1. Be3HgTe4 [P-43m]: DFT-PBEsol modulus of rigidity (Hill average) 28.29 GPa, modulus of elasticity (Hill average) 72.50 GPa, highest Γ-point phonon frequency of the simulation cell 475.5 cm⁻¹, excess enthalpy over a mechanical mixture of F-43m HgTe and F-43m BeTe 57.05 meV/atom, Poisson's ratio (Voigt–Reuss–Hill average) 0.281, aggregate compressional wave velocity VP 3.894 km/s
2. NbTi2C3 [P-3m1, trigonal]: DFT-PBEsol calculated Eg 0.00 eV
3. vacancy-ordered double perovskite Cs2SnCl6, at p = 1.5 GPa: DFT-PBEsol lowest zone-centre optic mode frequency (negative when imaginary) 57.07 cm⁻¹, isotropic average of the lattice thermal conductivity tensor at 300 K 0.733 W/m·K, isotopically pure lattice thermal conductivity κ_pure at 300 K, averaged over x, y and z 0.737 W/m·K
4. ε-TiH2 [I4/mmm], at 5 GPa: CHGNet 0.3.0 (machine-learned potential) (remark: doubtful: it relaxed to a cell whose proportions differ from the given one's by over 8%) cell volume per atom 7.1 A^3/atom; vs measured: TiH2 (I4/mmm) at ambient pressure: volume 7.25 Å³/atom (diffraction)
5. NiAs-type IrSn [P63/mmc], +0.8% biaxial strain in the (0001) plane: DFT-PBEsol cell volume per atom 19.4 A^3/atom; vs measured: unstrained IrSn (P63/mmc): volume 19.05 Å³/atom (diffraction)
6. fluorite-type AuGa2: DFT-r2SCAN C44 26.24 GPa, Drude ħω_p (rms average over x, y and z) 7.707 eV, mean ρ0 × λ over crystal directions 10.58 10⁻¹⁶ Ω m², Poisson's ratio (Voigt–Reuss–Hill average) 0.399, aggregate compressional wave velocity VP 3.345 km/s, polycrystalline transverse sound velocity 1.369 km/s
7. Hf2CO [R3m], on the lattice of Hf2CN: DFT-r2SCAN (remark: doubtful) ⟨vF⟩ 3.470 10⁵ m/s
8. ordered Sn0.5Ge0.25Si0.25 [P-4m2, tetragonal], +1% [001] uniaxial strain: GFN1-xTB (tight binding) strain-induced change in total energy 0.373 meV/atom, uniaxial stress (tension positive) 0.406 GPa
9. Li3Au [Fm-3m], +3% uniaxial strain along [001], other dimensions held: SCAN calculated Eg 0.00 eV
10. MgHgSe2 [P3m1]: PET-MAD-S 1.6 (machine-learned potential) formation energy -0.85 eV per atom
11. AlAs, (111)-plane biaxial strain: +1.6%: DFT-PBEsol lowest zone-centre optic mode frequency (negative when imaginary) 342.5 cm⁻¹, isotropic average of the lattice thermal conductivity tensor at 300 K 69.58 W/m·K, in-plane (⊥ c) lattice thermal conductivity at 300 K 69.31 W/m·K, lattice contribution to the c-axis thermal conductivity at 300 K 70.13 W/m·K, isotopically pure lattice thermal conductivity κ_pure at 300 K, averaged over x, y and z 69.58 W/m·K; vs measured: unstrained AlAs (F-43m): thermal conductivity 84 W/(m K) (bulk, approximate value), thermal conductivity 0.91 W/(cm K), thermal conductivity 0.8 W/(cm K) (300 K)
12. rock-salt TiN [Fm-3m]: PET-OMAD-S (machine-learned potential) bulk elastic modulus 283 GPa; vs measured: bulk modulus 318 GPa (rock-salt)